First-principles data

crystal & space group & system & experimental value & theory & remark & result \\
\hline
MgCuO2 & No. 8 & - & - & rev-vdW-DF2 & - & net spin moment 0.2 Bohr magnetons per atom \\
cubic WRb$_{2}$Cl$_{6}$ & Fm$\bar{3}$m & - & highest zone-centre phonon 348 cm⁻¹ (powder, Raman) & r²SCAN & without LO-TO splitting & top zone-centre optical mode 350 1/cm \\
hexagonal BAs & P6$_{3}$/mmc & - & - & revPBE & doubtful: it includes the strain energy of another functional's geometry & formation energy 1.0 eV per atom \\
hexagonal BN & P6$_{3}$/mmc & +1% biaxial strain in the (0001) plane & - & rVV10 & doubtful & harmonic mean of the directional hole effective masses 1.175 m0 \\
Nd$_{4}$NiAs & P4/mcc & - & - & GGA-PBE & - & lattice parameter a 7.052 angstrom; c-axis lattice parameter 6.628 angstrom \\
tetragonal Sn$_{4}$Ag$_{4}$LaGd & P4mm & -1% biaxial strain in the (110) plane & - & SevenNet-0 (machine-learned potential) & - & strain-induced change in total energy 1.049 meV atom⁻¹; half-trace of the in-plane stress tensor (compression negative) -0.669 GPa \\
orthorhombic Cs$_{2}$S$_{3}$ & Cmc2$_{1}$ & -1% biaxial strain in the (010) plane & - & HSE & - & calculated VBM–CBM gap 2.4 eV \\
GaAlAsP3 & P3m1 & - & - & GGA-PBEsol & - & bulk modulus K 68 GPa \\